DFT results

crystal, space group, system, functional, remark, result, experiment
Ga7AlN3As5, "Cm, monoclinic", -, PBEsol, -, V/N 17.9 Å^3/atom, -
NbWV2S8, "P-6m2, hexagonal", antiferromagnetic order between adjacent (0001) planes, rSCAN, -, DOS near EF (about ±0.4 eV) 0.271 states/eV per atom; highest spin magnetic moment among all atomic sites 0.994 Bohr magnetons, -
Bi4S3Te3, -, sheet, PBEsol, -, EA 5.08 eV, -
ZrNbN2, P-6m2, -, PET-OMAD-S (machine-learned potential), -, V/N 11.0 Å^3/atom, -
MgHg4S5, "I-4, tetragonal", -, HSE06@PBE, -, theoretical min. direct gap 1.109 eV, -
WTiMo2Te8, "Pmm2, orthorhombic", -, PBE, doubtful: it includes the strain energy of another functional's geometry, ΔEf -0.23 eV atom⁻¹, -
MgPbZnS3, P3m1, -, mBJ, -, theoretical bandgap energy 1.59 eV, -
Mg3Cd3S4Se2, "Cm, monoclinic", -, SevenNet-l3i5+D3(BJ) (machine-learned potential), -, ΔEf -1.01 eV atom⁻¹, -
LiCaGa, "P-6m2, hexagonal", under biaxial strain of -1.6% in the (0001) plane, PBEsol, -, mean in-plane stress σ∥ (positive = tensile) -1.341 GPa, -
La4Y2O9, "C2/m, monoclinic", under biaxial strain of -1.5% in the (100) plane, MACE-MPA-0+D3(BJ) (machine-learned potential), -, V/N 15.1 Å^3/atom, -
Cr3Mn3Zn2C2, "P-4m2, tetragonal", -, PBEsol, doubtful, DOS near EF (about ±0.2 eV) 1.025 states/eV per atom; degree of spin polarisation around EF -7.40 %; highest spin magnetic moment among all atomic sites 1.953 Bohr magnetons; energy per atom referenced to the P4mm atomic arrangement 2.448 meV atom⁻¹, -
NaSi, C2/c, -, PBEsol, doubtful, conduction-band effective mass 0.33 m_0, -
HfZrN, Cmmm, -, MACE-MPA-0 (machine-learned potential), without LO-TO splitting, ω_max(Γ) 477 cm^-1, -
Ta3V3B8, "Cm, monoclinic", under biaxial strain of -3.6% in the (001) plane, PBEsol, -, V/N 8.9 Å^3/atom, -
InGaAlAs3, P3m1, -, PBEsol, -, minimum optical phonon frequency ω_min at the Γ point (imaginary modes negative) 42.80 cm^-1, -
NiPd, "C2/m, monoclinic", -, PBE, without LO-TO splitting, ω_max(Γ) 247 cm^-1, -
ScTaO4, "Cmmm, orthorhombic", -, PBE, -, theoretical min. direct gap 2.638 eV, -
Pb5SnS4Se2, "C2/m, monoclinic", -, PET-OMAD-S (machine-learned potential), -, V/N 26.2 Å^3/atom, -
GaAlN2, "P3m1, trigonal", applied [11-20]–[1-100] shear of +6.75%, LDA, -, ⟨dNN⟩ 1.890 Å; shortest bond length from Al to its first coordination sphere 1.882 Å; first-shell Al bond distance (max.) 1.908 Å, -
rhombohedral BaTiO3, -, "ε_[0001] = -1.6%, uniaxial", PBEsol, -, cell length a 5.669 Å; cell length c 6.844 Å; D_calc 6.098 g/cm3; ⟨dNN⟩ 2.066 Å; shortest bond length from O to its first coordination sphere 1.893 Å; first-shell O bond distance (max.) 1.893 Å, "unstrained BaTiO3 (R3m): a = 5.654, c = 6.953 Å (diffraction); unstrained BaTiO3 (phase not stated): density = 6.02 g/cm³ (with 0.45 wt% Fe2O3)"
ZrPtSe4, "P2/m, monoclinic", "ε_[100] = +3%, uniaxial", LDA, -, energy difference ΔE with respect to the unstrained lattice 2.039 meV atom⁻¹; tension-positive uniaxial stress 0.966 GPa, -
ZrTaHf2N4, "R-3m, rhombohedral", -, PET-OMAD-S (machine-learned potential), -, single-crystal elastic constant C44 195.4 GPa; Voigt-Reuss-Hill Poisson ratio ν_VRH 0.277; longitudinal wave speed cL in a polycrystal 5.879 km s⁻¹; vt (polycrystal) 3.267 km s⁻¹; Debye temperature from elastic wave velocities 483.8 K, -
PtPdTeSe3, "Pc, monoclinic", -, r²SCAN, -, DOS near EF (about ±0.4 eV) 0.238 states/eV per atom, -
wurtzite AlSb, P63mc, -, PET-OMAD-S (machine-learned potential), -, E − EZB 3.57 meV atom⁻¹, -